First-principles data

compound & space group & case & functional & result & experiment \\
\hline
ScGaN2 & R-3m & - & DFT (PBEsol) & elastic constant C33 428.9 GPa; elastic constant C44 84.76 GPa; Poisson's ratio (Hill average) 0.292; longitudinal speed of sound in a polycrystal 7.905 km/s; transverse speed of sound in a polycrystal 4.284 km/s; elastic Debye temperature 654.9 K & - \\
CSi₇ & P4̄m2 & - & DFT (PBEsol) & elastic constant C33 183.2 GPa; elastic constant C44 80.62 GPa; Poisson's ratio (Hill average) 0.246; Vickers hardness (empirical estimate) 9.948 GPa; longitudinal speed of sound in a polycrystal 8.834 km/s; transverse speed of sound in a polycrystal 5.124 km/s & - \\
RbO₃I & R3m & - & DFT (r2SCAN) & elastic constant C33 39.69 GPa; elastic constant C44 18.67 GPa; Poisson's ratio (Hill average) 0.240; longitudinal speed of sound in a polycrystal 3.297 km/s; transverse speed of sound in a polycrystal 1.927 km/s; elastic Debye temperature 240.3 K & - \\
hafnium molybdenum vanadium carbide HfMoVC₂ & R3m & - & DFT (PBEsol) & elastic constant C33 454.2 GPa; elastic constant C44 118.9 GPa; Drude plasma energy (mean over directions) 3.854 eV; Drude plasma energy (in the basal plane) 3.922 eV; Drude plasma energy (along c) 3.713 eV; resistivity times mean free path, ρλ (mean over directions) 16.86 10⁻¹⁶ Ω m² & - \\
GaBAsSb & R3m & +2.4% biaxial strain parallel to (0001) & DFT (PBEsol) & elastic constant C33 175.2 GPa; elastic constant C44 48.72 GPa; energy relative to the unstrained cell 12.84 meV/atom; mean in-plane stress, positive in tension 4.261 GPa; Poisson's ratio (Hill average) 0.187; longitudinal speed of sound in a polycrystal 5.110 km/s & - \\
niobium hemicarbide (Nb₂C) & P3̄m1 & - & DFT (r2SCAN) & elastic constant C33 446.0 GPa; elastic constant C44 78.29 GPa; Drude plasma energy (mean over directions) 3.104 eV; Drude plasma energy (in the basal plane) 3.009 eV; Drude plasma energy (along c) 3.286 eV; resistivity times mean free path, ρλ (mean over directions) 25.47 10⁻¹⁶ Ω m² & - \\
GeSi3 & P3m1 & -1% uniaxial strain along [0001] & DFT (PBEsol) & elastic constant C33 207.3 GPa; elastic constant C44 45.99 GPa; energy relative to the unstrained cell 1.253 meV/atom; uniaxial stress, positive in tension -1.948 GPa; Poisson's ratio (Hill average) 0.231; longitudinal speed of sound in a polycrystal 7.283 km/s & - \\
zircon-type LuPO4 & I41/amd & - & DFT (PBEsol) & elastic constant C33 381.8 GPa; elastic constant C44 81.56 GPa; Poisson's ratio (Hill average) 0.301; longitudinal speed of sound in a polycrystal 6.231 km/s; transverse speed of sound in a polycrystal 3.325 km/s; elastic Debye temperature 490.6 K & C33 = 382 GPa (Brillouin scattering), C44 = 84.6 GPa (Brillouin scattering), Poisson's ratio = 0.31 (Hill average of elastic constants measured by Brillouin scattering), longitudinal speed of sound = 6.4 km/s (as a Hill average, from the elastic constants), transverse speed of sound = 3.35 km/s (as a Hill average, from the elastic constants), Debye temperature = 495.1 K (single crystal, from elastic constants) \\
indium aluminum nitride In₂AlN₃ & P3m1 & - & DFT (PBEsol) & elastic constant C33 311.4 GPa; elastic constant C44 52.68 GPa; Poisson's ratio (Hill average) 0.315; Vickers hardness (empirical estimate) 9.672 GPa; longitudinal speed of sound in a polycrystal 6.282 km/s; transverse speed of sound in a polycrystal 3.267 km/s & - \\
lanthanum cadmium germanide LaCd₂Ge₂ & P3̄m1 & - & DFT (PBEsol) & elastic constant C33 94.59 GPa; elastic constant C44 13.30 GPa; Drude plasma energy (mean over directions) 4.669 eV; Drude plasma energy (in the basal plane) 4.579 eV; Drude plasma energy (along c) 4.846 eV; resistivity times mean free path, ρλ (mean over directions) 15.42 10⁻¹⁶ Ω m² & - \\
CoPtNiAl3 & P4mm & - & DFT (PBEsol) & elastic constant C33 226.0 GPa; elastic constant C44 116.0 GPa; Drude plasma energy (mean over directions) 5.119 eV; Drude plasma energy (in the basal plane) 5.039 eV; Drude plasma energy (along c) 5.275 eV; resistivity times mean free path, ρλ (mean over directions) 12.12 10⁻¹⁶ Ω m² & - \\
NbTi₂CN₂ & I4mm & - & DFT (PBEsol) & elastic constant C33 610.2 GPa; elastic constant C44 162.3 GPa; Drude plasma energy (mean over directions) 6.917 eV; Drude plasma energy (in the basal plane) 7.890 eV; Drude plasma energy (along c) 4.362 eV; resistivity times mean free path, ρλ (mean over directions) 7.807 10⁻¹⁶ Ω m² & - \\